Simulation summary

Task: estimate the DFT-PBE result for hexagonal NbB2.
Answer: resistivity times mean free path, ρλ (in the basal plane) 6.051 10⁻¹⁶ Ω m² and resistivity times mean free path, ρλ (along c) 5.962 10⁻¹⁶ Ω m²

Q: What does DFT-PBEsol give for NiPtAl2 (space group P4/mmm)?
A: The bulk modulus is 187 GPa.

Task: estimate the DFT (r2SCAN) result for TiMo2Al (space group P4/mmm).
Answer: resistivity times mean free path, ρλ (mean over directions) 11.36 10⁻¹⁶ Ω m², resistivity times mean free path, ρλ (in the basal plane) 18.47 10⁻¹⁶ Ω m², resistivity times mean free path, ρλ (along c) 6.416 10⁻¹⁶ Ω m², Poisson's ratio (Hill average) 0.291, longitudinal speed of sound in a polycrystal 6.255 km/s and transverse speed of sound in a polycrystal 3.393 km/s

Q: What does DFT-PBEsol give for BaAuSb (space group P6_3/mmc)?
A: The elastic constant C44 is 25.10 GPa, the Poisson's ratio (Hill average) is 0.260, the longitudinal speed of sound in a polycrystal is 3.300 km/s, the transverse speed of sound in a polycrystal is 1.880 km/s and the elastic Debye temperature is 200.2 K.

Q: What does DFT-PBEsol give for AuCuAl2 (space group P2/m)?
A: The density of states within about 0.2 eV of the Fermi level is 0.311 states/eV per atom, the mean Fermi velocity is 9.017 10⁵ m/s, the shear modulus (Hill average) is 33.86 GPa, the Young's modulus (Hill average) is 92.94 GPa, the Poisson's ratio (Hill average) is 0.372 and the longitudinal speed of sound in a polycrystal is 4.363 km/s.

Q: What does rev-vdW-DF2 give for BN (space group P-6m2)?
A: The elastic constant C33 is 35.11 GPa, the elastic constant C44 is 5.86 GPa and the Poisson's ratio (Hill average) is 0.221.
Experiment gives BN (F-43m) a Poisson's ratio of 0.12 (single crystal, dense-aggregate value from single-crystal elastic constants).

Q: What does DFT-PBEsol give for AlCu (space group P4/mmm)?
A: The volume is 13 Å³/atom.
Measurements on AlCu (C2/m) find a volume of 14.03 Å³/atom (diffraction).

Task: estimate the DFT-PBE result for RhPtTi2 (space group P4/mmm) (remark: doubtful: it includes the strain energy of another functional's geometry).
Answer: formation energy -0.8 eV/atom